Simulation summary

SrNiO4B (space group Pnma, No. 62) was studied in r2SCAN+U (remark: the magnetic order is undecided), where its max. atomic moment equals 1.00 Bohr magnetons, its saturation magnetic polarisation J_s equals 0.15 T and its energy gain of the FM state over the most stable alternative spin configuration equals 0.0 meV per magnetic atom.
FeRhGa2 (space group I4/mmm) was studied in r²SCAN, where its magnetic moment per atom equals 0.00 Bohr magnetons per atom.
As measured, MgF2 (P42/mnm) has a band gap of 12.0 eV. MgF2 (space group Cmce, No. 64) was studied in r²SCAN, where its theoretical electronic band gap equals 7.82 eV.
Within r²SCAN, Sc9B (space group C2/m, No. 12) (remark: the magnetic order is undecided) is found to have a magnetic moment per atom of 0.59 Bohr magnetons per atom.
Within r2SCAN+U, Fe2BiSbO6 (space group Cmc21, No. 36) is found to have a volume of 13.6 Å^3/atom.
In experiments on Sc2ZnS4 (Fd-3m), the optical gap is 2.1 eV (at 300 K, by optical measurement). Within G0W0 with spin-orbit coupling, Sc2ZnS4 (space group Imma, No. 74) is found to have a theoretical electronic band gap of 1.91 eV.
Within PET-MAD, harmonic, on a structure that the potential relaxed and DFT didn't, SnMg3P2Se2 (space group Pmc21, No. 26) is found to have a lowest zone-center optical phonon frequency (MLIP, imaginary shown as negative) of 42 1/cm, a ML-potential frequency of the top Gamma-point phonon excluding the LO shift of 371 1/cm, a lowest vibrational wavenumber among modes that double the unit cell (machine-learned force field, negative when imaginary) of 23 1/cm, a most negative phonon frequency (MLIP, 0 if no imaginary modes) of 0 1/cm, a maximum phonon frequency (machine-learning potential) of 377 1/cm and an average vibrational frequency calculated with a machine-learned force field of 209 1/cm.
Within r2SCAN+rVV10, B5AsN4 (space group P1, No. 1) is found to have a density of 3.10 g cm⁻³, a decomposition energy ΔE_d (compound minus competing phases) of 253 meV atom⁻¹ and a cohesive energy per atom of 6.27 eV/atom.
AlNiSb (space group P3m1, No. 156) was studied in PET-MAD, harmonic, on a structure that the potential relaxed and DFT didn't, where its lowest zone-center optical phonon frequency (MLIP, imaginary shown as negative) equals 6 1/cm, its ML-potential frequency of the top Gamma-point phonon excluding the LO shift equals 350 1/cm, its lowest vibrational wavenumber among modes that double the unit cell (machine-learned force field, negative when imaginary) equals 3 1/cm, its most negative phonon frequency (MLIP, 0 if no imaginary modes) equals 0 1/cm, its maximum phonon frequency (machine-learning potential) equals 371 1/cm and its average vibrational frequency calculated with a machine-learned force field equals 185 1/cm.
AlWNi2 (space group Fm-3m, No. 225) was studied in r²SCAN, where its magnetic moment per atom equals 0.00 Bohr magnetons per atom.
In experiments on Ge3N4 (phase not stated), the formation enthalpy is -15.1 kcal/mol (298 K). Within r²SCAN, Ge3N4 (space group R-3m, No. 166) is found to have an E_form of -0.07 eV/atom.
Ga2AgAs (space group I4/mcm, No. 140) was studied in r2SCAN+rVV10, where its volume equals 18.3 Å^3/atom.
Co3In2P4 (space group Pm) was studied in r2SCAN+rVV10, where its total DOS at the Fermi energy equals 0.33 per eV per atom.
NiPd3Cu2 (space group P4/mmm) (j: 0.1, double counting: fixed, bands: pbesol, kelvin: 600) was studied in PBEsol+DMFT at 600 K with J = 0.1 eV and a fixed double counting, paramagnetic, where its theoretical paramagnetic-phase band gap from dynamical mean-field theory equals 0.0 eV, its largest long-time local moment (z component, paramagnetic DMFT) equals 0.85 Bohr magnetons and its largest single-axis instantaneous local moment from dynamical mean-field theory equals 1.04 Bohr magnetons.
CoNi2Cu2 (space group R-3m) (elements: Co and Ni) was studied in r²SCAN, where its minimum Co/Ni site-exchange energy equals 0.06 eV.
In the lab, Al2O3 (R-3c) shows a cohesive energy of 731 kcal/mol, or 6.34 eV per atom (corundum). Within AFQMC on cohesion (with the RPA's size correction), sapphire (Al2O3) is found to have an atomisation energy per atom calculated with AFQMC of 6.47 eV/atom and a fraction of the cohesive energy due to electron correlation of 30 %.